As measured, Al0.5In0.5P (alloy, F-43m) has a smallest direct gap of 2.69 eV (film, 5 K). According to B1WC, InAlP2 [Pmm2] has a calculated minimum direct band gap of 2.250 eV.
Measurements on La2Se3 (I-43d) find a band gap of 2.3 eV. At the LDA level, La2Se3 [P-3m1] shows a calculated minimum direct band gap of 1.570 eV.
At the MS1 level, LiBiOSe [P4/nmm] (-2.25% biaxial strain in the (001) plane) shows a calculated minimum direct band gap of 1.940 eV.
At the MN12-SX level, HgZn7S4Se4 [P3m1] shows a calculated minimum direct band gap of 1.188 eV.
At the HSE12s level, magnesium aluminate spinel [Fd-3m] (+1.6% uniaxial strain along [110], other dimensions held) shows a calculated minimum direct band gap of 7.366 eV.
In experiments on unstrained In0.5Ga0.5P (alloy, F-43m), the band gap is 1.9 eV (298 K, direct, random alloy (disordered Ga/In)). According to DSH, ordered In0.5Ga0.5P [P3m1] (-2.25% uniaxial strain along [1-100], other dimensions held) has a calculated minimum direct band gap of 1.598 eV.
According to HSE06, SrPdF6 [Fm-3m] (+1% biaxial strain in the (001) plane) has a calculated minimum direct band gap of 4.500 eV, a total energy per atom referenced to zero strain of 0.602 meV per atom and an average in-plane normal stress (+ tensile, − compressive) of 1.258 GPa.
At the GW (G₀W₀@r²SCAN) level, AgCaAsS4 [I-4] shows a calculated minimum direct band gap of 3.340 eV.
When GaAl2N3 (alloy, P63mc) is measured, the band gap is 4.87 eV (film, optical transmittance and reflectance). According to HSE06, GaAl2N3 [P3m1] (+2% biaxial strain in the (0001) plane, other dimensions held) has a calculated minimum direct band gap of 4.081 eV.
At the MN12-SX level, aluminum tantalate [I41md] shows a calculated minimum direct band gap of 4.523 eV.
At the rMGGAC level, SrPtO3 [Imma] shows a calculated minimum direct band gap of 0.731 eV.
According to SCAN+rVV10, AgAlSnS4 [I-4] has a calculated minimum direct band gap of 2.086 eV.
According to vdW-DF, CsKGeCl6 [F-43m] has a calculated minimum direct band gap of 1.412 eV.
At the evGW@r²SCAN level, In3AlSbAs3 [Pmm2] (on the lattice of In3AlSbP3) shows a calculated minimum direct band gap of 1.228 eV.
According to HSE06, Na2LiTlI4 [Cmmm] has a calculated minimum direct band gap of 4.063 eV.
At the HISS+SOC level, ordered TiS0.25Te1.75 [P3m1] shows a calculated minimum direct band gap of 1.224 eV.
According to HSE06, Pb2O3 [P21/c] (+2% uniaxial strain along [100]) has a calculated minimum direct band gap of 2.168 eV.
According to revM11, Al3NAs2 [I-4m2] has a calculated minimum direct band gap of 5.679 eV.
According to r²SCAN+D3(BJ)+SOC, Ca3PIBr2 [P4/mmm] (on the lattice of Ca3AsIBr2) has a calculated minimum direct band gap of 1.744 eV.
When unstrained YOF (R-3m) is measured, the band gap is 7.2 eV (powder). According to r²SCAN, tetragonal yttrium oxyfluoride (+3% shear strain between [110] and [001]) has a calculated minimum direct band gap of 5.839 eV.
According to r²SCAN, HfSeTe [F-43m] (remark: doubtful: the gap is so narrow that the bands may be crossed or inverted) has a calculated minimum direct band gap of 0.037 eV.
According to HSE06, NaVCl6 [R-3] has a calculated minimum direct band gap of 2.032 eV.
According to v2-sregTM, Mg2CdZnO4 [R-3m] (+2% uniaxial strain along [0001]) has a calculated minimum direct band gap of 1.877 eV.
At the HSE06 level, SrGaAlS4 [P4/nbm] shows a calculated minimum direct band gap of 4.119 eV and a direction-averaged hole mass mh (harmonic mean) of 0.858 m₀.